First-principles data

rhombohedral C1 Cd1 Hf2 (R-3m) by hybrid DFT (HSE06) -> computed VBM–CBM gap 0.00 eV
In4P3As (R3m) by LC-ωPBE -> computed VBM–CBM gap 5.32 eV
cubic Ru1 Sn1 (Pm-3m), fixed RuAl cell by DFT (r2SCAN) -> computed VBM–CBM gap 0.00 eV
Zr2CoSi2 (C2/m), -3% uniaxial strain along [100], other dimensions held by AM05 -> computed VBM–CBM gap 0.00 eV
TlHSiF6 (P1) by DD-r2SCANH -> computed VBM–CBM gap 9.41 eV
tetragonal Cl5 Cs2 K1 O1 Zr1 (I4mm) by RS-DDH -> computed VBM–CBM gap 6.92 eV
tetragonal In1 Y10 Zn1 (I4/mmm) by hybrid DFT (HSE06) -> computed VBM–CBM gap 0.00 eV
tetragonal As1 B2 N1 (P-4m2), +0.5% (001) biaxial strain by hybrid DFT (HSE06) -> computed VBM–CBM gap 0.67 eV
Pt2Pd3 (I4/mmm), +1% biaxial strain in the (110) plane by PBEsol+DMFT -> computed VBM–CBM gap 0.00 eV
B20 CoGe by PBEsol+DMFT -> computed VBM–CBM gap 0.00 eV [experiment: band gap 0 eV (metallic, no gap)]
cubic B3 In1 N4 (P-43m) by hybrid DFT (HSE06) -> computed VBM–CBM gap 4.64 eV
tetragonal Ga2 Ge1 N4 Zn1 (I-42m), +1.5% (001) biaxial strain by hybrid DFT (HSE06) -> computed VBM–CBM gap 2.83 eV [experiment: unstrained Ga2 Ge1 N4 Zn1 (alloy, P63mc): band gap 3.02 eV]
monoclinic Ga4 Hf1 Mo2 Ti5 (C2/m), +0.8% (001) biaxial strain by DFT (r2SCAN) -> computed VBM–CBM gap 0.00 eV
orthorhombic C1 Ge3 Si2 Sn2 (Amm2), 6 GPa by hybrid DFT (HSE06) -> computed VBM–CBM gap 0.00 eV
AlSbAs2 (Cm) by hybrid DFT (HSE06) -> computed VBM–CBM gap 0.00 eV
AuSn (Cmcm) by AM05 -> computed VBM–CBM gap 0.00 eV [experiment: AuSn (B8_1, P63/mmc): band gap 0 eV (a metal, no gap)]